We ran r²SCAN on tetragonal LaC2 (I4/mmm) (remark: without LO-TO splitting) and found that its highest-frequency Γ mode without LO–TO splitting is 1690 cm-1.

When tetragonal ZrWTe$_8$ (P422) is calculated with PBE (remark: without LO-TO splitting), the highest-frequency Γ mode without LO–TO splitting is 197 cm-1.

We ran Stillinger-Weber (force field) on monoclinic ordered HgS$_{0.5}$Se$_{0.5}$ (Cm) (remark: without LO-TO splitting) and found that its highest-frequency Γ mode without LO–TO splitting is 338 cm-1.

Measurements on ScN (Fm-3m) find a highest zone-centre phonon of 340.7 cm⁻¹ (film, spectroscopic ellipsometry). We ran PET-OMAD-S (machine-learned potential) on rock-salt ScN (remark: without LO-TO splitting) and found that its highest-frequency Γ mode without LO–TO splitting is 340 cm-1.